{"formula": "Sn2ZnCu3O6", "sg": "P4mm, tetragonal", "xc": "BEEF-vdW", "calculated E_g [eV]": 0.00}
{"formula": "kagome iron germanide", "case": "(10-11) facet, 10.6 Å thin film", "xc": "HSE12s", "calculated E_g [eV]": 0.00, "measured": "bulk FeGe (hexagonal kagome (CoSn type), P6/mmm): band gap 0 eV (metallic, no gap)"}
{"formula": "Cd3Zn2SeTe4", "sg": "Imm2", "case": "(100) surface, 8.8 Å film", "xc": "HSE06 hybrid DFT", "calculated E_g [eV]": 2.22}
{"formula": "GaInZrSc", "sg": "P4mm, tetragonal", "xc": "WC", "calculated E_g [eV]": 0.00}
{"formula": "In2CdGeSe4", "sg": "I-42m", "xc": "GGA-PBEsol", "calculated E_g [eV]": 0.00}
{"formula": "CoNb4As", "sg": "P4/mcc, tetragonal", "case": "(101) facet, 7.8 Å thin film", "xc": "r2SCAN meta-GGA", "calculated E_g [eV]": 0.00}
{"formula": "AlSr2GeAs", "sg": "P2_1/m, monoclinic", "xc": "HISS", "calculated E_g [eV]": 0.82}
{"formula": "NbTa2ZrN4", "sg": "P-6m2, hexagonal", "xc": "HSE06 hybrid DFT", "calculated E_g [eV]": 0.00}
{"formula": "BiTi", "sg": "P2_13, cubic", "xc": "HSE12s", "calculated E_g [eV]": 0.00}
{"formula": "VNbZr2O8F2", "sg": "Cm, monoclinic", "xc": "LDA+U", "calculated E_g [eV]": 3.13}
{"formula": "VTa8", "sg": "I4/mmm, tetragonal", "case": "(110) facet, 13.8 Å thin film", "xc": "GGA-PBEsol", "calculated E_g [eV]": 0.00}
{"formula": "PdRhFe", "sg": "P4/nmm, tetragonal", "xc": "HSE06 hybrid DFT", "calculated E_g [eV]": 0.00}
{"formula": "BaSrCa2Au4In4", "sg": "C2/m", "xc": "r2SCAN meta-GGA", "calculated E_g [eV]": 0.00}
{"formula": "GaPd2SrSi", "sg": "P4/nmm, tetragonal", "case": "(100) facet, 4.3 Å thin film", "xc": "HSE06 hybrid DFT", "calculated E_g [eV]": 0.00}
{"formula": "AlMn2Si", "sg": "P4/mmm, tetragonal", "case": "(110) facet, 4.1 Å thin film", "xc": "HSE06 hybrid DFT", "calculated E_g [eV]": 0.00}
{"formula": "lithium superoxide (LiO2)", "sg": "Pbca, orthorhombic", "xc": "SCAN", "calculated E_g [eV]": 0.50}